First-principles data

We ran HSE on Ba3AlO5 in Pnma and found that its theoretical lowest direct bandgap is 1.87 eV.
We ran HSE on Ga₂Ca₂O₅ in Pbca and found that its theoretical lowest direct bandgap is 4.94 eV.
Experimentally, Li2ZnSnS4 (Pc) has a band gap of 2.87 eV (powder, diffuse reflectance). We ran HSE on Li2ZnSnS4 in Pc and found that its theoretical lowest direct bandgap is 3.37 eV and its theoretical band-gap energy (incl. SOC) is 3.35 eV.
When ZrSnO4 in I41/a is calculated with HSE, the theoretical lowest direct bandgap is 5.04 eV.
We ran HSE06+D3 on ZnBaTe₂O₇ in Ama2 and found that its theoretical lowest direct bandgap is 3.81 eV, its theoretical band-gap energy (incl. SOC) is 3.79 eV, its ρ_calc is 6.24 g/cm^3 and its energy above the convex hull of competing phases is -18 meV atom⁻¹.
We ran r²SCAN on IrPtCa₂O₆ in P2₁/c and found that its theoretical lowest direct bandgap is 0.51 eV.
In experiments on GeS2 (phase not stated), the band gap is 3.4 eV. We ran HSE on beta-GeS₂ in P2₁/c and found that its theoretical lowest direct bandgap is 3.47 eV and its theoretical band-gap energy (incl. SOC) is 3.47 eV.
Experiment gives Ba0.5Sr0.5TiO3 (alloy, Pm-3m) an optical gap of 3.96 eV (film). Experiment gives Ti2SrBaO6 (alloy, Pm-3m) a smallest direct gap of 3.96 eV (film, optical transmittance). We ran HSE on Ti₂SrBaO₆ in I4mm and found that its theoretical lowest direct bandgap is 3.38 eV, its theoretical band-gap energy (incl. SOC) is 3.38 eV, its ρ_calc is 5.59 g/cm^3 and its energy above the convex hull of competing phases is 9 meV atom⁻¹.
When Zn2SeS in P-4m2 is calculated with HSE, the theoretical lowest direct bandgap is 2.81 eV.
We ran HSE on CuZn2AlS4 in I-42m and found that its theoretical lowest direct bandgap is 3.14 eV.
When Pt2SeS in P-4m2 is calculated with HSE, the theoretical lowest direct bandgap is 1.47 eV.
We ran HSE on GaMg₂AgS₄ in I-42m and found that its theoretical lowest direct bandgap is 3.33 eV, its theoretical band-gap energy (incl. SOC) is 3.24 eV, its ρ_calc is 3.31 g/cm^3 and its energy above the convex hull of competing phases is 5 meV atom⁻¹.
When Zn₄CdSe₄S in Imm2 is calculated with r²SCAN+rVV10, the theoretical lowest direct bandgap is 1.76 eV.
We ran r²SCAN+U on Gd2TiO5 in Pnma and found that its theoretical lowest direct bandgap is 4.07 eV.
We ran HSE on Ba2Ta2O7 in Cmcm and found that its theoretical lowest direct bandgap is 4.42 eV.
When Sr₃Mg₈MnP₈O₃₂ in P-3 is calculated with PBE0, the theoretical lowest direct bandgap is 6.16 eV, the ρ_calc is 3.01 g/cm^3 and the energy above the convex hull of competing phases is 13 meV atom⁻¹.
When BeHg₃Te₄ in P-43m is calculated with r²SCANh, the theoretical lowest direct bandgap is 0.94 eV, the ρ_calc is 7.39 g/cm^3 and the energy above the convex hull of competing phases is 31 meV atom⁻¹.
When Lu2Mn2O7 in Fd-3m is calculated with HSE, the theoretical lowest direct bandgap is 2.86 eV, the ρ_calc is 8.09 g/cm^3 and the energy above the convex hull of competing phases is -26 meV atom⁻¹.
We ran HSE on PdNd₂Te₃ in Pnma (remark: 4f levels left out) and found that its theoretical lowest direct bandgap is 0.58 eV and its theoretical band-gap energy (incl. SOC) is 0.53 eV.
We ran HSE on SnZnMgO₄ in P4₁22 and found that its theoretical lowest direct bandgap is 4.18 eV.
When NiNa₂F₄ in Pbam is calculated with HSE, the theoretical lowest direct bandgap is 6.26 eV, the ρ_calc is 3.56 g/cm^3 and the energy above the convex hull of competing phases is 1 meV atom⁻¹.
We ran r²SCAN+U on Fe₂Sr₂OSe₂F₂ in I4/mmm and found that its theoretical lowest direct bandgap is 2.63 eV.
We ran r²SCANh on Ta₈Zn₇CaO₂₈ in C2 and found that its theoretical lowest direct bandgap is 4.92 eV, its theoretical band-gap energy (incl. SOC) is 4.91 eV, its ρ_calc is 6.81 g/cm^3 and its energy above the convex hull of competing phases is 104 meV atom⁻¹.
We ran HSE on Zn₂MgTe₃ in Cc and found that its theoretical lowest direct bandgap is 2.52 eV.
We ran HSE on ZnAg₂SiO₄ in Pc and found that its theoretical lowest direct bandgap is 2.30 eV, its ρ_calc is 5.87 g/cm^3 and its energy above the convex hull of competing phases is 12 meV atom⁻¹.
When AlKTe₂ in I4/mcm is calculated with HSE, the theoretical lowest direct bandgap is 2.54 eV and the theoretical band-gap energy (incl. SOC) is 2.26 eV.
We ran r²SCAN+rVV10 on HfPbTl₂Se₄ in C2/c and found that its theoretical lowest direct bandgap is 1.66 eV.
We ran HSE on V₅K₃O₁₄ in P31m and found that its theoretical lowest direct bandgap is 3.61 eV.
We ran HSE on Ga₂Si₂O₇ in P2₁/c and found that its theoretical lowest direct bandgap is 5.92 eV.
When AuLaBaS₃ in Pnma is calculated with HSE, the theoretical lowest direct bandgap is 2.39 eV and the theoretical band-gap energy (incl. SOC) is 2.29 eV.
When aragonite CaCO₃ in Pnma is calculated with HSE, the theoretical lowest direct bandgap is 6.22 eV.
We ran HSE on LiCd2GaS4 in I-42m and found that its theoretical lowest direct bandgap is 3.07 eV.